Computed values

formula; space group; case; theory; V/N [Å³ per atom]; experimental value
Co7Cu intermetallic; Imm2; -; MACE-MPA-0 (machine-learned potential); 11.0; -
GeSb6S10; R-3m; 0.5 GPa; r²SCAN+rVV10; 23.4; -
TiSnS2Se2; P-3m1; -; r²SCAN+D3(BJ); 22.6; -
Y5ScRh3Pd3; Imm2; -; PBEsol; 19.5; -
Ti2NbCu6Al3; P4/mmm; -1.5% biaxial strain in the (001) plane; HSE06; 13.8; -
Ru3Ni3Ge2Si2; Cm; -; PBEsol; 13.5; -
RuI3; P63/mcm; -; rev-vdW-DF2; 31.9; -
iron platinum (FePt); R-3m; -; PET-OMat-S (machine-learned potential); 14.1; FePt (P4/mmm): volume = 13.80 Å³/atom (diffraction)
FeAg2Al3Ga3; P-62m; -; PBEsol; 15.5; -
FeCoPdNi intermetallic; P2/m; biaxial ε_∥ = +1%, (001) plane; PBEsol; 12.1; -
Nb3Si2; P4/mbm; -; PBEsol; 15.6; -
iridium germanide (IrGe); Pnma; 12 GPa; r²SCAN; 14.8; IrGe (Pnma) at ambient pressure: volume = 15.37 Å³/atom (diffraction)